Computed values

With LDA, we obtain for the (11-20) surface of SrAgCuSi (R3m) (4.2 Å film) a surface energy of 1.03 J/m². Experimentally, GeSe (orthorhombic layered, Pnma) has an ionisation energy of 5.48 eV (XPS). With rev-vdW-DF2, we obtain for a 2D sheet of α-GeSe (3-layer-thick film) an ionization potential of 4.72 eV. With LDA, we obtain for Al2 As3 In2 P1 (Cm) an energy of formation of -0.33 eV per atom. As measured, Cu3Sn (Pmmn) has a volume of 14.05 Å³/atom (diffraction). Calculations on ε-Cu3Sn (Pmmn) with PET-MAD-S 1.6 (machine-learned potential) yield a volume of 14.0 Å³ per atom. With PBEsol, we obtain for the (100) face of As1 Ga3 Sb2 (I-4m2) (10.6 Å thick film) a computed band gap of 0.38 eV. With PBE+D3(BJ), we obtain for Mo1 S1 Se5 Te2 W3 (Pm) a volume of 20.7 Å³ per atom. With MS2, we obtain for C substituting for N (site 3 of 8) in YAl3N4 (Cm) (6.25% C) a computed widest gap near the Fermi level of 1.340 eV and a computed gap between filled and empty levels of 0.866 eV. With PBEsol, we obtain for the (10-10) surface of ZrTi2N3 (P-3m1) (8.0 Å film) a work function of 4.06 eV. With r2SCAN, we obtain for S2 Sc2 Se1 (I-4m2) an energy of formation of -1.91 eV per atom. Calculations on the (100) face of Ir1 Sb1 Te1 (Pca2_1) (12.8 Å thick film) with HSE06@PBE yield an ionization potential of 5.13 eV. With r2SCAN, we obtain for the (010) surface of CoNiSi2 (Pmn21) (15.6 Å film) a work function of 5.01 eV. With PBE, we obtain for a neutral Cd-site vacancy in Cd4 Hg1 Mg2 Te8 Zn1 (Imm2) (calculated in a cell of 32 atoms) (remark: doubtful: the moment doesn't fit the electron count, so bands are partly filled on this k-mesh) a net spin moment of the cell of 0.520 μB and a largest spin moment on one atom of 0.061 μB.